First-principles data

DFT (LDA) run on ordered Sn₀.₂Ge₀.₈Se₀.₄Te₀.₆ (I4mm, tetragonal) finished: theoretical band gap E_g = 0.16 eV
DFT (PBE) run on In4Te2SeS, sheet finished: theoretical band gap E_g = 0.98 eV
rev-vdW-DF2 run on Na₂Hf₃Cl₈ (sodium hafnium chloride) (R3m, rhombohedral), biaxial ε_∥ = +4.5%, (112̄0) plane (remark: doubtful: the gap is so narrow that the bands may be crossed or inverted) finished: theoretical band gap E_g = 0.10 eV
DFT (PBE) run on C1 O8 Si2 Sn1 (P3, trigonal) finished: theoretical band gap E_g = 2.62 eV
DFT (PBEsol) run on YAlO₃ (yttrium aluminum oxide) (R3̄c, rhombohedral), uniaxially strained by -1.2% along [0001] finished: theoretical band gap E_g = 4.99 eV
GW (G0W0@PBEsol) run on ordered Hf₀.₅Zr₀.₂₅Ti₀.₂₅O₂ (Amm2, orthorhombic) finished: theoretical band gap E_g = 4.52 eV
HSE06@PBE run on InGaN2 (P3m1) finished: theoretical band gap E_g = 1.35 eV; vs experiment: In0.5Ga0.5N (alloy, wurtzite, P63mc): band gap 1.75 eV (film, 295 K, optical absorption)
DFT (PBEsol) run on Ag₄CuInSn₂ intermetallic (Pm, monoclinic), biaxial ε_∥ = -1%, (010) plane finished: theoretical band gap E_g = 0.00 eV
LAK run on Fe₃ZnC (iron zinc carbide) (Pm3̄m, cubic) finished: theoretical band gap E_g = 0.00 eV
HSE06@PBE run on Ba₂CaMoO₆ (barium calcium molybdenum oxide) (I4/m, tetragonal) finished: theoretical band gap E_g = 4.09 eV
DFT (PBE) run on Ta2NbMoCo8 (P3m1), +2.4% biaxial strain in the (0001) plane finished: theoretical band gap E_g = 0.00 eV
DFT (LDA) run on Sb2 Se1 Te2 (R3m, rhombohedral) finished: theoretical band gap E_g = 0.18 eV; vs experiment: Sb2 Se1 Te2 (alloy, R-3m): band gap 0.38 eV (4.2 K, infrared transmission)
HSE06@PBE run on ordered Si₀.₅Sn₀.₅ (P6₃mc, hexagonal) finished: theoretical band gap E_g = 0.95 eV
DFT (r2SCAN) run on ordered Ga₀.₂₅Al₀.₇₅As (P2/m, monoclinic) finished: theoretical band gap E_g = 0.00 eV; vs experiment: Ga0.25Al0.75As (alloy, F-43m): band gap 2.0 eV (300 K, indirect, Schottky barrier photoresponse)
AM05 run on Si3Ge3N8 (Pm), +0.75% biaxial strain in the (010) plane finished: theoretical band gap E_g = 3.10 eV
GW (G0W0@PBEsol) run on ordered Ga₀.₅Al₀.₅N (P3m1, trigonal) finished: theoretical band gap E_g = 4.08 eV
HSE06@PBE run on ordered Ge₂.₅Si₀.₅N₄ (R3̄m, rhombohedral), biaxial ε_∥ = -2%, (101̄0) plane finished: theoretical band gap E_g = 3.42 eV
DFT (PBE) run on BaAs₂ (barium arsenide) (P6/mmm, hexagonal) finished: theoretical band gap E_g = 0.00 eV
rVV10 run on ordered Sn₀.₅Si₀.₅O₂ (Cmmm, orthorhombic) finished: theoretical band gap E_g = 1.65 eV
DFT (LDA) run on NiCo3Si4 (R3) finished: theoretical band gap E_g = 0.00 eV
vdW-DF2 run on ordered Hf₀.₂₅Zr₀.₅Ti₀.₂₅Si (Pm, monoclinic), biaxial ε_∥ = +2%, (001) plane finished: theoretical band gap E_g = 0.00 eV
HSE03 run on Li₂CoRhO₄ (lithium cobalt rhodium oxide) (C2/m, monoclinic), biaxial ε_∥ = -1.5%, (100) plane finished: theoretical band gap E_g = 2.87 eV
DFT (LDA) run on TaVWN3 (Amm2), -2.4% uniaxial strain along [001] finished: theoretical band gap E_g = 0.00 eV
DFT (PBE) run on ordered Ge₀.₁Si₀.₉ (R3m, rhombohedral), -2.25% equibiaxial strain in (0001), other strain components zero finished: theoretical band gap E_g = 0.37 eV
PBE0@PBE run on GaS (gallium sulfide) (R3m, rhombohedral), uniaxially strained by +3.6% along [0001] finished: theoretical band gap E_g = 3.18 eV; vs experiment: GaS (3-layer polytype, R3m): band gap 2.53 eV (nanostructure, optical)
DFT (PBEsol) run on ordered Ti₂In₀.₅Al₀.₅N (P6̄m2, hexagonal), biaxial ε_∥ = -2.4%, (112̄0) plane finished: theoretical band gap E_g = 0.00 eV
DFT (PBEsol) run on rock salt AgBr finished: theoretical band gap E_g = 0.50 eV; vs experiment: band gap 2.68 eV (4.2 K, analysis of the indirect optical absorption edge)
DFT (PBEsol) run on ordered Ge₀.₁₂₅Si₀.₈₇₅ (Amm2, orthorhombic), uniaxially strained by +1% along [001] finished: theoretical band gap E_g = 0.33 eV
DFT (PBEsol) run on Sr₂MgWO₆ (strontium magnesium tungsten oxide) (I4/m, tetragonal), external pressure of 20 GPa finished: theoretical band gap E_g = 3.22 eV; vs experiment: Sr2MgWO6 (I4/m) at ambient pressure: optical gap 3.6 eV (at room temperature, from the onset of optical absorption)
HSE06@PBE run on NaCsGeBr6 (F-43m) finished: theoretical band gap E_g = 1.21 eV
DFT (PBEsol) run on Na₄CuPdF₈ (sodium copper palladium fluoride) (P1̄, triclinic), biaxial ε_∥ = +1.2%, (001) plane finished: theoretical band gap E_g = 0.49 eV
DFT (PBEsol) run on Sc₄Te (scandium telluride) (P4̄2₁c, tetragonal) finished: theoretical band gap E_g = 0.00 eV